Calculated properties

Task: estimate the r2SCAN result for the (110) surface of TiCo2Si [Fm-3m] (6.0 Å film).
Answer: electron work function 4.36 eV

Task: estimate the HSE06 result for the (112̄0) face of GaNiLa [P6₃/mmc, hexagonal] (thickness t = 8.5 Å).
Answer: calculated E_gap 0.00 eV

Q: What does vdW-DF3-opt1 give for BiIrY [P31m, trigonal]?
A: The D(E) averaged from about 0.4 eV below to about 0.4 eV above EF is 0.513 states/eV per atom.

Q: What does optB86b-vdW give for neutral antisite Se on the P sublattice (Se_P) in GaY₈P₃Se₄ [R3̄m, rhombohedral] (supercell of 32 atoms)?
A: The D(E) averaged from about 0.4 eV below to about 0.4 eV above EF is 0.330 states/eV per atom.

Task: estimate the HSE12s result for a neutral H interstitial in BaSr3Zn2 [C2/m] (36-atom cell).
Answer: D(E) averaged from about 0.4 eV below to about 0.4 eV above EF 0.993 states/eV per atom

Q: What does DD-RSH-CAM give for Ba at the Y position (Ba_Y) in thortveitite-type YPS (1-in-6 replacement)?
A: The calculated largest gap near EF is 6.000 eV, the calculated occupied-unoccupied gap is 1.556 eV, the cell spin magnetic moment is 1 μB and the maximum local spin moment is 0.370 μB.

Task: estimate the r2SCAN result for In₁₂La₃Mg [P4/mmm, tetragonal].
Answer: D(E) averaged from about 0.4 eV below to about 0.4 eV above EF 0.414 states/eV per atom

Q: What does LDA give for ZnBa₂Si₃ [Fmmm, orthorhombic]?
A: The D(E) averaged from about 0.4 eV below to about 0.4 eV above EF is 0.441 states/eV per atom.

Task: estimate the optB88-vdW result for In at the Ga position (In_Ga) (site 3 of 3) in AlGa₃NP₃ [Pmm2, orthorhombic] (1-in-12 replacement).
Answer: calculated largest gap near EF 0.793 eV and calculated occupied-unoccupied gap 0.793 eV

Task: estimate the r2SCAN result for Zn at the In position (Zn_In) in InPtRh₂ [P4/mmm, tetragonal] (1-in-8 replacement).
Answer: lattice constant a 4.011 angstrom, c-axis length 3.799 angstrom, doped-site bond distance d_avg, averaged over the 12 nearest neighbours 2.739 angstrom and ΔV_atom/V_atom -1.085 %

Q: What does DD-RSH-CAM give for Ru at the Mg position (Ru_Mg) in chalcopyrite magnesium silicon diphosphide (1-in-10 replacement)?
A: The calculated largest gap near EF is 1.437 eV, the calculated occupied-unoccupied gap is 1.437 eV, the cell spin magnetic moment is 2 μB and the maximum local spin moment is 1.344 μB.
When undoped MgSiP2 (chalcopyrite, I-42d) is measured, the band gap is 2.34 eV (UV-vis-NIR transmittance).

Q: What does SCAN+rVV10 give for Pb8Mg2Te5SSe4 [Amm2] (remark: doubtful: it includes the strain energy of another functional's geometry)?
A: The alloy formation enthalpy from the I4mm parent compounds Pb₄MgS₃Se₂ and Pb₄MgTe₃Se₂ is 18.99 meV/atom.

Q: What does LDA give for CoIrGe₂ [Fm3̄m, cubic]?
A: The D(E) averaged from about 0.2 eV below to about 0.2 eV above EF is 0.865 states/eV per atom, the avg. Fermi velocity vF is 3.428 10⁵ m/s, the DOS spin polarization near EF is -36.25 % and the maximum local spin moment is 0.962 μB.

Q: What does LDA give for Ga at the C position (Ga_C) in CN [Pnnm, orthorhombic] (1-in-32 replacement)?
A: The cell spin magnetic moment is 0.925 μB and the maximum local spin moment is 0.155 μB.

Q: What does HSE12s give for Zr₆C₂N [P3̄1m, trigonal] (remark: doubtful: the cell's symmetry or starting geometry may have kept it from a lower structure)?
A: The D(E) averaged from about 0.4 eV below to about 0.4 eV above EF is 0.629 states/eV per atom.

Task: estimate the PBEsol+D3 result for P substituting for S (site 1 of 3) in wurtzite-stannite Cu2ZnGeS4 [Pmn21] (1 in 16).
Answer: calculated largest gap near EF 0.443 eV and calculated occupied-unoccupied gap 0.000 eV
Measurements on undoped Cu2ZnGeS4 (orthorhombic, Pmn21) find a band gap of 2.04 eV.

Task: estimate the HISS result for the (110) surface of Zr3CAs [Cmcm] (13.3 Å film).
Answer: calculated E_gap 0.00 eV

Q: What does r2SCAN give for the (11-20) surface of PdNi3GeSi [P3m1] (5.9 Å film)?
A: The ⟨dNN⟩ is 2.344 angstrom, the film thickness t from the outermost nuclear positions is 4.380 angstrom and the smallest interatomic separation is 2.262 angstrom.

Task: estimate the PBEsol result for VZrNb₁₆ [C2/m, monoclinic].
Answer: volume per atom 17.4 Å^3/atom

Task: estimate the PBEsol+DMFT result for the (101) surface of Co2Pt3Cu [P4/mmm] (5.2 Å film).
Answer: largest lasting magnetic moment of any d shell in the paramagnetic regime 1.717 μB and maximum short-time (τ = 0) d-shell moment 1.959 μB

Task: estimate the OFR2 result for HgGeSe [P3m1, trigonal] (remark: doubtful: it includes the strain energy of another functional's geometry).
Answer: formation energy from the elements -0.08 eV per atom

Task: estimate the PET-OMat-S (machine-learned potential) result for Ba at the Ca position (Ba_Ca) in cubic antiperovskite Ca₃GeO (1-in-21 replacement).
Answer: substitutional energy 1.04 eV

Q: What does r2SCAN+rVV10 give for AlGa₄Ag₃Ca₂ [P4̄m2, tetragonal]?
A: The D(E) averaged from about 0.4 eV below to about 0.4 eV above EF is 0.394 states/eV per atom.

Task: estimate the r2SCAN+SOC result for Au at the Ir position (Au_Ir) (next to 4 Ir, 6 Ta and 2 W) in Ir₄WTa₃ [Pmmm, orthorhombic] (1-in-16 replacement).
Answer: D(E) averaged from about 0.4 eV below to about 0.4 eV above EF 0.591 states/eV per atom